First-principles data

Ba₃Ni₂Sn₇ in Cmmm, orthorhombic; r2SCAN; electric field gradient Vzz at Ni -2.37 ×10²¹ V/m²; Ni-site field-gradient asymmetry parameter 0.45; absolute value of the nuclear quadrupole coupling constant of nickel 9.27 MHz; highest ν_NQR(Ni) 4.79 MHz
BaZrSi2O7 in P21/c; r2SCAN; 2p orbital population per O atom (occupied states) 5.1; occupied O 2p band centre relative to the VBM -2.24 eV
Na₆Fe₂(CO₃)₄(SO₄) in Fddd, orthorhombic; r²SCAN+U; elastic modulus c44 32.2 GPa; elastic modulus c55 30.2 GPa; elastic modulus c66 29.9 GPa
La2CuAu3Zn4 in P-4m2; r2SCAN; volume 20.1 Å3/atom
CaRh4Ga2Si in R-3m; r2SCAN; Re(ε) at 633 nm 1.1; imaginary part of the relative permittivity at 633 nm 18
BaLa₂Mn₂O₇ in I4/mmm, tetragonal; r²SCAN+U; λ at the reflectance dip 580 nm; reflectance at the local minimum of the reflection spectrum 7 %
Cu₂MgSnSe₄ (copper magnesium tin selenide) in Pmn2₁, orthorhombic; r2SCAN; effective hole mass parallel to a 0.42 m0; effective mass of holes in the c direction 1.9 m0; b-axis hole mass mh,b 2.5 m0
Cs₂LiCeAt₆ in Fm-3m, cubic; r²SCAN+rVV10; formation energy -1.42 eV/atom
PdAuAl in P-1; r2SCAN; optical reflectivity R at 450 nm 51 %; optical reflectivity R at 550 nm 57 %; optical reflectivity R at 633 nm 61 %; optical reflectivity R at 650 nm 62 %
KFe2PdBr8 in Cm; r²SCAN+U+rVV10; effective density of states for holes at T = 300 K 1.1e+20 cm^-3; VB1–VB2 splitting in the spin channel of the VBM 0.21 eV; energy distance to the opposite-spin VBM 0.55 eV
Y₂S₃ (yttrium(III) sulfide) in R-3c, rhombohedral; r²SCAN+rVV10; volume 25.2 Å3/atom; vs expt.: Y2S3 (P21/m): volume = 23.57 Å³/atom (293 K, diffraction)
BaFe₂Nb₄O₁₄ in P-1, triclinic; r²SCAN+U; conduction-band effective mass at 12° to the b direction 12 m0; effective mass of electrons at an angle of 17° to the normal of the ab plane 40 m0